With PET-MAD-S 1.6 (machine-learned potential), we obtain for MgHF (F-43m) a ΔHf of -1.85 eV atom⁻¹.
With PBE+U, we obtain for CaMnF4 (I4/mcm, No. 140) a cell volume per atom of 13.2 Å³/atom.
With MACE-MPA-0 (machine-learned potential), we obtain for Bi3SbSe3Te3 (Cm) (+1% biaxial strain in the (001) plane) a strain energy of 0.656 meV atom⁻¹ and an average in-plane stress (tensile positive) of 0.307 GPa.
In the lab, unstrained SiC (3-layer polytype, F-43m) shows a highest zone-centre phonon of 795 cm⁻¹ (Raman). With rSCAN, we obtain for 2H-SiC (P63mc, No. 186) (biaxially strained by -1.5% in the (0001) plane) (remark: without LO-TO splitting) an ω_max(Γ) of 863 1/cm.